At the MS2 level, Ga3AlP4 (space group Cm) (+2% biaxial strain in the (010) plane) (remark: doubtful) shows an effective mass of electrons of 0.35 mₑ.
According to PBE, LaZnPO (space group P4/nmm) (-1% biaxial strain in the (100) plane) has a c-axis length of 8.862 Å, a crystallographic density Dx of 5.783 g/cm³, an average nearest-neighbor distance of 2.419 Å, a shortest bond length from O to its first coordination sphere of 2.360 Å, a longest O bond length in the first coordination shell of 2.377 Å and a relative change in the (100) interplanar spacing of 0.496 %. Measurements on unstrained LaZnPO (P4/nmm) find a = 4.04, c = 8.908 Å (powder).
At the LDA level, SnGeSb2Te5 (space group R3m) shows a calculated E_gap of 0.00 eV.
At the PBE+D3 level, MgGeSn2N4 (space group C2) shows a V/N of 15.2 Å³/atom.
According to PBE, Mg2Zn3Se5 (space group Cm) (on the lattice of Mg2Zn3S5) has a calculated E_gap of 2.06 eV.
According to PBEsol, BaSrHf2O6 (space group P4/mmm) (+0.8% biaxial strain in the (110) plane) has a V/N of 14.2 Å³/atom.
At the PET-MAD-S 1.6 (machine-learned potential) level, HfVB2 (space group Pmc21) shows a formation energy from the elements of -0.82 eV atom⁻¹.
According to PBE, Ba2TiSnO6 (space group Pmm2) (-1.5% biaxial strain in the (001) plane) has a calculated lowest direct bandgap of 2.525 eV.
According to PBEsol, lead zirconate (space group Amm2) (-0.75% uniaxial strain along [010]) has a longest Pb bond length in the first coordination shell of 2.641 Å and a mean transverse strain ε_trans of 0.258 %.
According to r2SCAN, baddeleyite-type TiO2 (space group P21/c) has a calculated E_gap of 2.66 eV. Experimentally, TiO2 (phase not stated) has a band gap of 3.04 eV.
According to r2SCAN, Al5BP6 (space group P3m1) has a formation energy from the elements of -0.54 eV atom⁻¹.
According to r2SCAN, a freestanding sheet of indium monosulfide (-1% biaxial strain in its plane) has a harmonic mean of the directional hole effective masses of 0.575 mₑ.
According to LDA, Pt8In2Se (space group P4/mmm) has a V/N of 15.9 Å³/atom.
At the LDA level, BaCaZr2O6 (space group P4/mmm) shows a formation energy from the elements of -3.78 eV atom⁻¹.
According to HSE06@PBE, Sn4S5Se3 (space group Cm) has a calculated lowest direct bandgap of 1.181 eV. Measurements on SnS1.25Se0.75 (alloy, P-3m1) find an optical gap of 1.71 eV (300 K, piezoreflectance).
According to PBEsol, La2Ge (space group P63/mmc) (on the lattice of Ca2Ge) has an average nearest-neighbor distance of 3.081 Å and an average distance from the La site to its first coordination shell of 3.320 Å.
According to CHGNet 0.3.0+D3(BJ) (machine-learned potential), CdI2-type magnesium iodide (+2.4% biaxial strain in the (0001) plane) (remark: without LO-TO splitting) has a top zone-centre optical mode of 84 cm^-1.
At the rSCAN level, Ac (space group Fm-3m) shows an average DOS within approximately ±0.2 eV of the Fermi level of 1.879 states/eV per atom.
At the r2SCAN+rVV10 level, Mo4SSe7 (space group Cm) (at 2 GPa) shows a V/N of 19.6 Å³/atom.
According to PBEsol, In2NSb (space group P3m1) (remark: doubtful) has an average DOS within approximately ±0.4 eV of the Fermi level of 0.354 states/eV per atom.
At the TPSS level, cubic perovskite barium stannate (started as P4mm) (remark: doubtful: it includes the strain energy of another functional's geometry) shows a total energy with respect to the Pm-3m structure of -0.15 meV atom⁻¹.
According to revPBE, MoN (space group P63mc) has a V/N of 12.0 Å³/atom.
At the WC level, Al2AsSb (space group R3m) (remark: doubtful: it includes the strain energy of another functional's geometry) shows an energy relative to the ordered P-4m2 structure of 6.094 meV atom⁻¹.
At the LDA level, cesium lead chloride (space group I4/mcm) (on the lattice of CsPbBr3) shows a calculated E_gap of 2.28 eV.